| compound | space group | functional | remark | result | experimental value |
|---|---|---|---|---|---|
| rhombohedral PbF3 | R-3 | r²SCAN | - | formation energy from the elements -2.28 eV/atom | - |
| CrS | F-43m | r²SCAN | the magnetic order is undecided | net spin moment 0.00 μB per atom | - |
| orthorhombic LiRb2Sb | Cmcm | r²SCAN+rVV10 | - | net spin moment 0.00 μB per atom | - |
| orthorhombic TiCuCsSe3 | Cmcm | r²SCAN+rVV10 | - | net spin moment 0.00 μB per atom | - |
| cubic germanium tetrafluoride | I-43m | rev-vdW-DF2 | - | volume per atom 16.6 Å³/atom | volume 16.50 Å³/atom (diffraction) |
| tetragonal RbSb4F13 | I4/m | HSE06 | - | calculated E_gap 6.12 eV | - |
| monoclinic FeLi2O3 | Cc | PBEsol+U | - | high-frequency dielectric constant 11.83; frequency of the lowest Γ-point optical mode 174 cm^-1; highest zone-centre vibrational frequency including the LO shift 684 cm^-1 | - |
| monoclinic CrKSi3O8 | Cm | r²SCAN | - | largest atomic magnetic moment 2.31 Bohr magnetons; magnetisation μ_0M 0.00 T; ferromagnetic stabilization energy relative to the lowest competing magnetic order -103 meV per magnetic atom | - |
| hexagonal Pt4LaSi | P6/mmm | r²SCAN | - | volume per atom 18.2 Å³/atom | - |
| Na3Si5B3O16 | P21 | r²SCAN | - | r2SCAN electronic dielectric constant 2.41 | - |
| KAuS2 | Pbam | r²SCAN | - | calculated smallest direct band-gap energy E_g,dir 1.40 eV | - |
| monoclinic Hg3O2I | C2/m | r²SCAN+D4 | - | volume per atom 23.3 Å³/atom | - |
| Li3Ni4O8 | C2/m | r²SCAN+U | - | formation energy from the elements -1.36 eV/atom | - |
| trigonal CdNa2Se2 | P3m1 | r²SCAN+rVV10 | - | formation energy from the elements -1.04 eV/atom | - |
| cubic MnC2N2 | P-43m | r²SCAN | - | ρ 1.58 g/cm^3; decomposition energy ΔE_d (compound minus competing phases) 368 meV/atom; atomisation energy per atom 5.49 eV/atom | - |
| orthorhombic CsBr2F | Pmmm | r²SCAN+rVV10 | - | ρ 3.64 g/cm^3; decomposition energy ΔE_d (compound minus competing phases) 52 meV/atom; atomisation energy per atom 2.62 eV/atom | - |